Computed values

In experiments on Mg2PN3 (Cmc21), the band gap is 5.0 eV (powder, diffuse reflectance). Within HSE, wurtzite-derived Mg2PN3 is found to have a calculated band gap of 5.06 eV.
Within HSE, Sr4PdO6 (R-3c, rhombohedral) is found to have a calculated band gap of 3.32 eV.
SmBi2TiNbO9 (P2_1, monoclinic) was studied in HSEsol (remark: 4f levels left out), where its calculated band gap equals 3.93 eV.
Within HSE, Y3InSe6 (Cmc21) is found to have a calculated band gap of 2.31 eV.
Li3MoO4 (I-42m, tetragonal) was studied in DD-RSH-CAM with spin-orbit coupling, where its calculated band gap equals 2.73 eV.
ZnIn2SnP4 (I-42m, tetragonal) was studied in HSE, where its calculated band gap equals 1.52 eV.
As measured, MgCr2O4 (Fd-3m) has a band gap of 3.47 eV (nanostructure, UV-vis absorbance). Within HSE, spinel MgCr2O4 is found to have a calculated band gap of 4.76 eV.
Within DD-r2SCANH with spin-orbit coupling, Sc2HfO5 (Cmcm, orthorhombic) is found to have a calculated band gap of 7.74 eV.
When Sr2Nb2O7 (Cmc21) is measured, the band gap is 4.0 eV (layered perovskite). Sr2Nb2O7 (Cmc21) was studied in r2SCANh, where its calculated band gap equals 4.05 eV.
Zr3SiO8 (I-42m, tetragonal) was studied in HSE, where its calculated band gap equals 5.66 eV.
Measurements on Nb3Se4 (P63/m) find a band gap of 0 eV (a metal, no gap). Nb3Se4 (P6_3/m, hexagonal) was studied in r2SCAN+D4, where its calculated band gap equals 0.00 eV.
Within HSE, Sr2SbBr (R-3m, rhombohedral) is found to have a calculated band gap of 1.61 eV.
BaZr4S8 (R-3m, rhombohedral) was studied in r²SCAN, where its calculated band gap equals 0.00 eV.
When GaN (P63mc) is measured, the band gap is 3.39 eV (bulk). hexagonal GaN was studied in DD-RSH-CAM with spin-orbit coupling, where its calculated band gap equals 3.58 eV.
Sm2AlGe6 (C2/m) was studied in r²SCAN (remark: 4f levels left out), where its calculated band gap equals 0.00 eV.
BiTa3O9 (P2_1/m, monoclinic) was studied in G0W0 with spin-orbit coupling, where its calculated band gap equals 4.42 eV.
Within r²SCAN, Gd3Y5O12 (P1, triclinic) is found to have a calculated band gap of 4.24 eV.
Within DD-r2SCANH with spin-orbit coupling, Nb3TeI7 (R3m, rhombohedral) is found to have a calculated band gap of 1.31 eV.
Within HSE, As2Te2S (R-3m, rhombohedral) is found to have a calculated band gap of 1.02 eV.
Within r2SCAN+rVV10, CaLaGa3S7 (P2_1, monoclinic) is found to have a calculated band gap of 2.66 eV.
TlBH4 (F-43m, cubic) was studied in r2SCAN0, where its calculated band gap equals 5.78 eV.
Y2O2Te (C2/c, monoclinic) was studied in HSE, where its calculated band gap equals 2.22 eV.
Experimentally, LiGaTe2 (I-42d) has a band gap of 2.31 eV (chalcopyrite). Within HSE, chalcopyrite LiGaTe2 (I-42d) is found to have a calculated band gap of 2.52 eV.
K2NaGaP2 (Ibam) was studied in HSE, where its calculated band gap equals 2.12 eV.
In the lab, PtGe (Pnma) shows a band gap of 0 eV (a metal, no gap). Within r2SCAN+rVV10, MnP-type PtGe (Pnma, orthorhombic) is found to have a calculated band gap of 0.00 eV.
LaCrSe3 (Pnma, orthorhombic) was studied in HSE, where its calculated band gap equals 0.60 eV.
RbNbCl6 (C2/c, monoclinic) was studied in HSE, where its calculated band gap equals 3.31 eV.
Ba(OH)2 (P2_1/c, monoclinic) was studied in HSE, where its calculated band gap equals 6.44 eV.
ReO3-type CaZrF6 was studied in HSEsol, where its calculated band gap equals 9.38 eV.
Within HSE, Sn3Se3S (P2_1/m, monoclinic) is found to have a calculated band gap of 0.16 eV.
scheelite-type AgReO4 was studied in HSE, where its calculated band gap equals 3.61 eV.
Ca2BiMnO6 (P2_1/c, monoclinic) was studied in HSE, where its calculated band gap equals 0.00 eV.